{"formula": "Ta2VMnCo2", "sg": "C2/m", "xc": "optPBE-vdW", "average DOS within approximately ±0.2 eV of the Fermi level [states/eV per atom]": 1.282, "spin polarisation in the vicinity of the Fermi level [%]": -9.30, "largest single-site spin moment (m_max) [μB]": 0.951}
{"formula": "Mg₂ZnN₂", "sg": "I4/mmm, No. 139", "case": "ε_[100] = -2%, uniaxial", "xc": "r2SCAN", "energy difference ΔE with respect to the unstrained lattice [meV atom⁻¹]": 4.187, "stress along the uniaxial loading direction (positive for tension) [GPa]": -5.450}
{"formula": "Sc5FeTe6", "sg": "P-31m", "xc": "WC", "average DOS within approximately ±0.4 eV of the Fermi level [states/eV per atom]": 0.773, "spin polarisation in the vicinity of the Fermi level [%]": -23.68, "largest single-site spin moment (m_max) [μB]": 2.634}
{"formula": "Sb₃GaSe₂S₂Te₂", "sg": "Cm, No. 8", "xc": "rVV10", "ΔE_f [eV/atom]": -0.3}
{"formula": "Cu2Ni", "sg": "Cmcm", "xc": "PBEsol", "EPC constant λ": 0.066, "electron mean free path at 300 K [nm]": 40.69}
{"formula": "MoNi₂Si₂", "sg": "P4/mbm, No. 127", "xc": "PBEsol", "lowest zone-centre optic mode frequency (negative when imaginary) [cm-1]": 83.90}
{"formula": "TaW3Ru2", "sg": "Cmmm", "xc": "PET-OMat-S (machine-learned potential)", "ΔE_f [eV/atom]": 0.1}
{"formula": "LaAuZn₂Ga", "sg": "I4mm, No. 107", "xc": "PBEsol+D3", "average DOS within approximately ±0.2 eV of the Fermi level [states/eV per atom]": 0.518}
{"formula": "Ba2HfO4", "sg": "Pbam", "xc": "SevenNet-l3i5 (machine-learned potential)", "remark": "without LO-TO splitting", "highest phonon wavenumber at q = 0 (without LO–TO splitting) [cm-1]": 603}
{"formula": "wurtz-stannite MgCu₂SiS₄", "xc": "HSE06", "ΔE_f [eV/atom]": -0.9}
{"formula": "Rh₂Ni₂MgIn₃", "sg": "Fmmm, No. 69", "xc": "MACE-MPA-0 (machine-learned potential)", "ΔE_f [eV/atom]": -0.3}
{"formula": "Hg2Mg3ZnS4Se2", "sg": "Pm", "xc": "MACE-MPA-0+D3(BJ) (machine-learned potential)", "bulk modulus [GPa]": 56}
{"formula": "Sr₂Pd₃In", "sg": "R3̄m, No. 166", "xc": "MS-B86bl", "average DOS within approximately ±0.2 eV of the Fermi level [states/eV per atom]": 0.429}
{"formula": "MnP-type NiSi", "sg": "Pnma", "case": "+1% biaxial strain in the (100) plane", "xc": "LDA", "remark": "doubtful", "average DOS within approximately ±0.2 eV of the Fermi level [states/eV per atom]": 0.240}
{"formula": "ordered SrAuAs₀.₇₅P₀.₂₅", "sg": "Imm2, No. 44", "case": "-1.5% equibiaxial strain in (001), other strain components zero", "xc": "HSE06", "theoretical band gap [eV]": 0.7}
{"formula": "MnGa2Se4", "sg": "I-4", "case": "-2.4% biaxial strain in the (001) plane", "xc": "B3LYP", "theoretical band gap [eV]": 2.5, "lab value": "unstrained MnGa2Se4 (defective chalcopyrite, I-4): band gap 2.67 eV (single crystal, 0 K, temperature-dependent optical absorption)"}
{"formula": "Ti₄ZnInN₂", "sg": "P6̄m2, No. 187", "xc": "HSE06", "ΔE_f [eV/atom]": -1.1}
{"formula": "Y₃CuAl₃Sn₂", "sg": "P6̄2m, No. 189", "xc": "MACE-MPA-0 (machine-learned potential)", "cell volume per atom [Å3/atom]": 22}
{"formula": "Nb4CN", "sg": "Cmmm", "xc": "MS1", "cell volume per atom [Å3/atom]": 14}
{"formula": "SnGeSSe", "sg": "R3m", "xc": "MACE-MPA-0 (machine-learned potential)", "lowest zone-centre optic mode frequency (negative when imaginary) [cm-1]": 64.72}
{"formula": "Ga5N3PAs", "sg": "Imm2", "xc": "r2SCAN", "mass density [g/cm3]": 5.559, "mean NN distance [Å]": 2.103, "a-axis lattice constant [Å]": 3.513, "b lattice parameter [Å]": 3.514, "cell parameter along the c axis [Å]": 24.03, "mean first-shell distance ⟨R⟩ for the Ga site [Å]": 2.114}
{"formula": "Sr2ZnAl7", "sg": "P-4m2", "xc": "HSE06", "average DOS within approximately ±0.2 eV of the Fermi level [states/eV per atom]": 0.193}
{"formula": "Heusler MnCo₂Si", "sg": "Fm3̄m, No. 225", "case": "(110) in-plane biaxial strain of +3%", "xc": "r2SCAN", "cell volume per atom [Å3/atom]": 11, "lab value": "unstrained MnCo2Si (Fm-3m): volume 11.09 Å³/atom (diffraction)"}
{"formula": "TiVMoSnS₈", "sg": "P2/m, No. 10", "xc": "PBEsol+SOC", "average DOS within approximately ±0.4 eV of the Fermi level [states/eV per atom]": 0.552, "largest single-site spin moment (m_max) [μB]": 1.091, "largest single-atom μ_orb (magnitude) [μB]": 0.027}
{"formula": "wurtzite BeO", "case": "+1.5% equibiaxial strain in (112̄0), other strain components zero", "xc": "r2SCAN", "mean NN distance [Å]": 1.656, "shortest Be nearest-neighbour distance [Å]": 1.656, "maximum first-shell bond length around beryllium [Å]": 1.677}
{"formula": "K2MoF5", "sg": "P4/mmm", "xc": "LDA", "remark": "not the ground state", "cell volume per atom [Å3/atom]": 17}
{"formula": "ZrAuGa", "sg": "F4̄3m, No. 216", "case": "ε_[001] = +1.5%, uniaxial", "xc": "DD-PBE0", "theoretical minimum direct energy gap [eV]": 0.713}
{"formula": "PbNi2Sn2O7", "sg": "I4/mmm", "case": "on the lattice of BaNi2Sn2O7", "xc": "HSE06", "lowest zone-centre optic mode frequency (negative when imaginary) [cm-1]": -76.67}
{"formula": "Cd₃SeTe₂", "sg": "P4̄m2, No. 115", "xc": "r2SCAN", "cell volume per atom [Å3/atom]": 33}
{"formula": "CsAgMgTe₂", "sg": "I4̄m2, No. 119", "case": "ε_[100] = -1.5%, uniaxial", "xc": "PET-OMat-S (machine-learned potential)", "energy difference ΔE with respect to the unstrained lattice [meV atom⁻¹]": 1.031, "stress along the uniaxial loading direction (positive for tension) [GPa]": -0.623}
{"formula": "Tl₂HgSiSe₄", "sg": "I4̄2m, No. 121", "case": "(100) in-plane biaxial strain of -1.5%", "xc": "HSE06", "remark": "without LO-TO splitting", "highest phonon wavenumber at q = 0 (without LO–TO splitting) [cm-1]": 409}
{"formula": "TaIr₂Cu", "sg": "I4/mmm, No. 139", "case": "(001) in-plane biaxial strain of +1.6%", "xc": "r2SCAN", "out-of-plane strain ε_⊥ for the (001) orientation [%]": -2.221}